Computed values

Formula  Symmetry  Case  Method  Remark  Result  measured
Al2Fe3Si4  No. 63  -  r2SCAN meta-GGA  -  E_f -0.3 eV atom⁻¹  -
CoPt3  No. 221  -  r²SCANh  -  lattice constant a 3.873 angstrom  a = 3.831 Å (ordered Cu3Au type)
L21 InPd2Ti  -  -  MACE-MPA-0 (a learned potential that was trained on PBE), at its own relaxed structure and not DFT's  -  E_f -0.6 eV atom⁻¹  -
O8Te3Zn2  No. 15  -  revPBE  it relaxed far from the starting structure; of the electrons alone, at long wavelengths  refr. index 1.92; n_max − n_min 0.344  -
α-Ti  -  -  rev-vdW-DF2  -  sound velocity, longitudinal 6.17 km/s; transverse sound velocity vt 3.15 km/s; ΘD 409 K  longitudinal speed of sound 6100 m/s (typical value), transverse speed of sound 3125 m/s (298 K), Debye temperature 425 K (calorimetric, low-temperature specific heat)
KO3V  No. 57  -  PBE+U  -  lattice constant a 5.374 angstrom; b lattice parameter 10.901 angstrom; c lattice constant 5.742 angstrom  a = 5.176, b = 10.794, c = 5.68 Å (diffraction, on the paper's own axes)
monoclinic MoO2  P21/c  -  BLYP  -  E_f -2.1 eV atom⁻¹  formation enthalpy -587.9 kJ/mol, or -2.031 eV/atom (298 K, Kubaschewski thermochemical tables)
BaF4Mg  No. 36  -  r2SCAN meta-GGA  -  cohesive energy E_coh 5.22 eV atom⁻¹  -
Ca3O6W  No. 14  -  DFT (PBEsol)  -  E_f -2.9 eV atom⁻¹  formation enthalpy -2930.5 kJ/mol (298 K)
Ge3Zr5  No. 193  -  BLYP  -  net magnetic moment μ 0.0 μ_B/atom  -
iridarsenite (As2Ir)  -  -  r²SCAN+rVV10, corrected for spin-orbit coupling  -  E_f -0.5 eV atom⁻¹  -
isoferroplatinum (FePt3)  -  -  revPBE  -  E_f -0.2 eV atom⁻¹  formation enthalpy -82.78 kJ/mol (high-temperature direct synthesis calorimetry)
millerite (NiS)  -  -  r²SCAN+D3  D3 may have made this false  E_f -0.5 eV atom⁻¹  formation enthalpy -82 kJ/mol (millerite, 298.15 K)
Tl  No. 194  -  r2SCAN meta-GGA  -  B0 32 GPa  bulk modulus 36.6 GPa (piston-cylinder compression)
Rh2TiSn  I4/mmm  -  r²SCAN+rVV10  -  atomic volume 15 Å3/atom  -
TbB2  P6/mmm  -  vdW-DF-cx  -  E_f -0.6 eV atom⁻¹  -
ferberite (FeO4W)  -  -  HSE06 hybrid DFT  -  m_spin(Fe) 3.43 μB  ordered moment 4.75 μB (for Fe, at 30 K, by neutron diffraction, on a powder)
Au3Y  No. 59  -  r²SCAN+D4  -  E_f -0.8 eV atom⁻¹  -
Cd2O12S3Tl2  No. 198  -  revPBE+D3  D3 may have made this false  atomic volume 16 Å3/atom  volume 14.69 Å³/atom (diffraction)
Ag2VI3O11  Pbca  on the r2SCAN+rVV10 structure  r²SCANh  -  theoretical smallest direct gap 1.75 eV  -
chalcopyrite CuGaS2  -  -  DFT (PBEsol)  -  E_f -0.6 eV atom⁻¹  -
MgCr2O4  Cmcm  -  vdW-DF2  in its own antiferromagnetic order  net magnetic moment μ 0.0 μ_B/atom  -
Tl2Hg3Se4  C2/c  on the r2SCAN+rVV10 structure  HSE06 with spin-orbit coupling  -  theoretical Eg 1.7 eV  optical gap 1.57 eV (at an unstated temperature)
B1 BrNa  -  -  BEEF-vdW  -  sound velocity, longitudinal 3.38 km/s; transverse sound velocity vt 1.98 km/s; ΘD 215 K  longitudinal speed of sound 3.33 km/s (298 K), transverse speed of sound 1.885 km/s (298 K), Debye temperature 225 K (rocksalt, calorimetric, low-temperature limit)